Calculated properties

PBEsol+DMFT predicts that a neutral vacancy on the Cu sublattice in Co-Cu compound Co7Cu (No. 225) (32-site supercell) has a max. long-lived d moment (PM state) of 1.026 Bohr magnetons and a max. instantaneous d moment of 1.686 Bohr magnetons.
rev-vdW-DF2 gives Bi6Se4S2Te3 (Cm) a conduction-band effective mass of 0.17 mₑ.
MACE-MPA-0 (machine-learned potential) gives B1 C3 Co2 La2 (No. 1) a GH of 64.28 GPa, an E_Hill of 169.4 GPa, a highest zone-center phonon frequency of the computed cell of 1285 cm-1, a LaCoC2–LaCoB2 mixing energy (Cc endmembers as reference) of -21.34 meV atom⁻¹, an isotropic Poisson ratio (VRH) of 0.318 and a longitudinal sound velocity vl (polycrystalline) of 6.022 km/s.
r²SCAN gives the (11-20) surface of Ru2Ir2CuAl3 (R-3m) (8.4 Å film) a density of states within about 0.2 eV of the Fermi energy of 0.832 states/eV per atom.
HSE gives Al-site Ge (site 2 of 2) in Al2 B3 N6 Sc1 (No. 8) (1 out of 6) a theoretical largest Eg near the Fermi energy of 2.782 eV, a theoretical energy gap between occupied and unoccupied states of 1.223 eV, a cell spin magnetic moment of 1 Bohr magnetons and a maximum site-projected spin moment of 0.186 Bohr magnetons.
MACE-MPA-0 (machine-learned potential) gives the Co-Cu-Pd compound CoCu5Pd3 (No. 44) a formation energy per atom of -0.03 eV/atom.
DFT-LDA predicts that In3Ga3S2Te4 (Cm) has a hole effective mass (harmonic mean over directions) of 0.692 mₑ.
DD-RSH-CAM predicts that Cl-site S in Cl6 Cs1 I1 (No. 166) (1 out of 24) has a theoretical energy gap between occupied and unoccupied states of 2.828 eV, a cell spin magnetic moment of 1 Bohr magnetons and a maximum site-projected spin moment of 0.762 Bohr magnetons.
r²SCAN predicts that niobia (No. 12) (remark: doubtful: a label or description may not fit the structure that was computed) has a volume of 17.2 Å3/atom. In experiments on Nb2O5 (C2/c), the volume is 11.91 Å³/atom (diffraction).
r²SCAN+D3(BJ) predicts that Pd1 S4 Se1 Ta2 Te1 (No. 8) has a mean nearest-neighbour (NN) distance of selenium for a coordination number of 3 of 2.569 Å and a mean nearest-neighbour (NN) distance of tellurium for a coordination number of 3 of 2.751 Å.
r²SCAN predicts that neutral antisite Cr on the Ru sublattice (site 1 of 5) in Cr-Ru compound CrRu5 (No. 8) (36-site supercell) has a mean outward displacement of first-shell atoms from the defect site of -0.016 Å and a maximum host-atom displacement Δr_max of 0.034 Å.
GGA-PBEsol predicts that hafnium(IV) sulfide (001) (No. 227) (12.8 Å thin film) has an electron affinity of 5.31 eV.
BEEF-vdW predicts that the Zr-Sc-Ir-Co compound Zr2ScIr6Co3 (No. 12) has a magnetic moment of 0.09 μ_B/atom.
GGA-PBEsol predicts that Mg4Co3IrSn4 (I-42m) has a MgCoSn–MgIrSn mixing energy (P4/nmm endmembers as reference) of 3.267 meV atom⁻¹ and an isotropic Poisson ratio (VRH) of 0.356.
DFT-LDA gives Ta6NbWC8 (Immm) a density of states within about 0.4 eV of the Fermi energy of 0.343 states/eV per atom.
HSE predicts that palladium gold telluride (Pd2AuTe6) (No. 162) (remark: doubtful: it includes the strain energy of another functional's geometry) has a formation energy per atom of -0.27 eV/atom.
HSE gives Na substituting for Li in LiO (P42/mnm) (1 in 16) a theoretical largest Eg near the Fermi energy of 5.392 eV and a theoretical energy gap between occupied and unoccupied states of 5.392 eV. In the lab, undoped LiO (P63/mmc) shows an optical gap of 3.0 eV (powder, 295 K, UV/Vis diffuse reflectance).
r²SCAN predicts that Se-site As (site 2 of 3) in Cs2 Mn1 P2 Se6 (No. 14) (4.17% As substitution) has a lattice parameter a of 6.463 Å, a b-axis length of 13.20 Å, a unit cell dimension c of 10.06 Å, a mean nearest-neighbor distance dNN of the dopant site of 2.199 Å and a volumetric strain based on volume per atom of -0.210 %.
sX-LDA gives P1 Ru1 Se1 (010) (No. 14) (11.8 Å thin film) (remark: doubtful: the gap is so narrow that the bands may be crossed or inverted) a theoretical band gap of 0.14 eV.
HSE predicts that vanadium-site Ti (site 3 of 4) in C3 Nb2 Si1 V2 (No. 156) (25% Ti substitution) has a density of states within about 0.4 eV of the Fermi energy of 0.364 states/eV per atom.
GGA-PBEsol predicts that Ta-site W in lanthanum tantalum iridium silicide (La2TaIr3Si4) (No. 115) (1 out of 4) has a density of states within about 0.4 eV of the Fermi energy of 0.614 states/eV per atom.
TM gives Si-site Sn (site 1 of 2) in two-layer pseudowollastonite (monocalcium silicate) (1 out of 6) (remark: doubtful: it includes the strain energy of another functional's geometry) a substitution energy of 5.27 eV.
GGA-PBEsol gives a neutral As vacancy in Sr4As2Te (I41/amd) (28-atom cell) (remark: doubtful) a cell spin magnetic moment of 0.137 Bohr magnetons and a maximum site-projected spin moment of 0.003 Bohr magnetons.
BLYP gives the Co-Pd-Ni compound Co2Pd2Ni5 (No. 12) a density of states within about 0.4 eV of the Fermi energy of 1.320 states/eV per atom, a spin polarization near EF of -68.92 % and a maximum site-projected spin moment of 1.810 Bohr magnetons.